DFT results

1. orthorhombic MnCo (space group Pmma, no. 51), +0.5% biaxial strain in the (001) plane: HSEsol (remark: without LO-TO splitting) highest phonon wavenumber at q = 0 (without LO–TO splitting) 328 cm^-1
2. monoclinic K2Li2PtO4 (space group C2/m, no. 12), +1% uniaxial strain along [001], other dimensions held: DFT (r2SCAN) (remark: without LO-TO splitting) highest phonon wavenumber at q = 0 (without LO–TO splitting) 708 cm^-1
3. chalcopyrite CuInS2, -1.5% biaxial strain in the (001) plane: vdW-DF-cx total energy per atom referenced to zero strain 2.127 meV/atom, average in-plane stress (tensile positive) -1.082 GPa
4. Cu2CdGeS3Se (space group Cm): hybrid DFT (HSE06) lattice parameter a 7.913 Å, cell length b 7.884 Å, c-axis length 6.629 Å, density 4.844 g/cm³, average nearest-neighbor distance 2.316 Å, β (conventional cell) 126.1 degrees
5. trigonal Cd2HgZn3S6 (space group P3m1, no. 156): PET-MAD-S 1.6+D3(BJ) (machine-learned potential) frequency of the lowest Γ-point optical mode (negative values denote imaginary frequencies) 20.39 cm^-1
6. cubic CrMn2Pd (space group Fm-3m, no. 225): MACE-MPA-0 (machine-learned potential) formation energy -0.06 eV atom⁻¹
7. body-centered cubic V: vdW-DF3-opt2 mean atomic volume 13.1 Å³ per atom; vs measured: volume 13.83 Å³/atom (diffraction)
8. triclinic Zn3CdSb8 (space group P1, no. 1): hybrid DFT (HSE06) average distance from Cd to its 4 nearest neighbors 2.815 Å
9. rhombohedral Ag2SnBr6 (space group R-3, no. 148), at 4 GPa: DFT (LDA) calculated bandgap energy 0.96 eV
10. wolframite-type GaTaO4 (space group P2/c, no. 13), +0.5% uniaxial strain along [100]: hybrid DFT (HSE06) calculated smallest valence-to-conduction band gap at the same k-point 5.378 eV
11. tetragonal Ba2V2Se2OF2 (space group I4/mmm, no. 139), -0.75% uniaxial strain along [100]: DFT (r2SCAN) (remark: not the ground state; without LO-TO splitting) highest phonon wavenumber at q = 0 (without LO–TO splitting) 377 cm^-1
12. trigonal Na2La2SSe3 (space group P3m1, no. 156): SevenNet-0+D3(BJ) (machine-learned potential) GH 13.77 GPa, isotropic Young's modulus in the Voigt–Reuss–Hill (VRH) scheme 36.58 GPa, elastic constant C11 67.96 GPa, elastic constant C12 25.75 GPa, elastic constant C13 19.79 GPa, elastic constant C33 55.13 GPa